Calculated properties

Ba2PtFeZn6 in Fm-3m, at 4 GPa by r2SCAN -> volume 21 Å3/atom
Ag3Cu4 in I4/mmm, -3% biaxial strain in the (001) plane by EAM (force field) (remark: doubtful: it relaxed to a cell whose proportions differ from the given one's by over 8%) -> volume 14 Å3/atom
Al6CrHf in P4/mmm by PBEsol -> volume 16 Å3/atom
FeIr3 in Pm-3m by PBEsol -> volume 13 Å3/atom
Mo5Ti2 in I4/mmm by r2SCAN -> volume 16 Å3/atom
Ga2ZnY3 in I4/mmm, -1.5% equibiaxial strain in (001) by SevenNet-0 (machine-learned potential) -> volume 23 Å3/atom
PtW8 in I4/mmm, at 8 gigapascals by GFN1-xTB (tight binding) -> volume 17 Å3/atom
Na3TaF8 (sodium octafluorotantalate) in C2/c, +1% equibiaxial strain in (100) by PBEsol -> volume 13 Å3/atom; vs experiment: unstrained Na3TaF8 (C2/c): volume 12.42 Å³/atom (diffraction)